Calculated properties

Within DFT-PBEsol, trigonal RbMgCrCl6 (P312) (antiferromagnetic order between adjacent (10-11) planes) is found to have a V/N of 27.6 A^3/atom. Rb2O (Pnma) (on the lattice of K2O) was studied in DFT-HSE06, where its computed smallest valence-to-conduction band gap at the same k-point equals 4.416 eV. Within DFT-PBEsol, tetragonal Sr2AgBi (P4/mmm) (ordered P4/mmm structure with 33% unlike-atom pairs) is found to have an average DOS within approximately ±0.4 eV of the Fermi level of 0.460 states/eV per atom and an energy per atom referenced to the Fm-3m atomic arrangement of 99.26 meV atom⁻¹. Rb3CrH6 (Fm-3m) was studied in DFT-PBEsol, where its bulk elastic modulus equals 23 GPa. tetragonal FeTi2Ga2 (P4/mbm) (+3% (001) biaxial strain) was studied in DFT (LDA), where its magnetization M equals 0.18 μB/atom. rhombohedral MgZn5S4Te2 (R3) was studied in DFT-HSE06, where its unit-cell edge length a equals 6.982 Å, its unit-cell parameter c equals 19.84 Å, its mass density equals 4.369 g/cm³ and its average distance from each atom to its closest neighbor equals 2.409 Å. monoclinic TaW2ReS8 (Cm) (uniaxially strained by -1% along [001]) was studied in DFT (LDA), where its average DOS within approximately ±0.4 eV of the Fermi level equals 0.354 states/eV per atom. In experiments on SnO2 (P42/mnm), the formation enthalpy is -577.6 kJ/mol (298 K). monoclinic SnO2 (stannic oxide) (C2/m) was studied in DFT-PBEsol, where its formation energy from the elements equals -1.72 eV per atom. triclinic MgCd3ZnS3Se2 (P1) (ordered P1 structure with 47% unlike-atom pairs) was studied in HISS, where its computed Eg equals 2.59 eV. tetragonal Fe3Co4Sn (P4/mmm) was studied in AM05 (remark: doubtful: it includes the strain energy of another functional's geometry), where its formation energy from the elements equals 0.01 eV per atom. Ba3Sb2P (P-62m) was studied in DFT-PBEsol (remark: doubtful: the gap is so narrow that the bands may be inverted), where its directional harmonic mean hole mass ⟨1/mh*⟩⁻¹ equals 0.552 m₀. Within WC, orthorhombic BaPd2Al5 (Immm) is found to have an average DOS within approximately ±0.2 eV of the Fermi level of 0.333 states/eV per atom. When unstrained MnCo2Ge (Fm-3m) is measured, the ordered moment is 3.25 μB (for Mn, XMCD). Within PBEsol+SOC, Heusler MnCo2Ge (+2% (111) biaxial strain) is found to have an average DOS within approximately ±0.2 eV of the Fermi level of 0.320 states/eV per atom, a largest local spin magnetic moment μ_spin of 3.026 μB and a largest magnitude of the atomic orbital moment μL of 0.029 μB. orthorhombic V2WSi6 (C222) ([001] axis strained by +2%, remaining dimensions unchanged) was studied in r²SCAN+SOC, where its average DOS within approximately ±0.2 eV of the Fermi level equals 0.470 states/eV per atom, its strain energy Es equals 7.251 meV atom⁻¹ and its uniaxial tensile stress (negative in compression) equals 8.556 GPa. Within RPA@r²SCAN, orthorhombic GeSi2 (Cmcm) is found to have a formation energy from the elements of 0.58 eV per atom. Within r²SCAN0, ScFeO3 (P4mm) is found to have an energy at which optical absorption first reaches 10 per micrometre of 5.863 eV, a 589 nm reflectivity of 11.24 %, an index of refraction at 589 nm of 2.009, an imaginary part of the refractive index at 589 nm of 0.000, an index of refraction at 193 nm of 2.403 and an imaginary part of the refractive index at 193 nm of 0.425.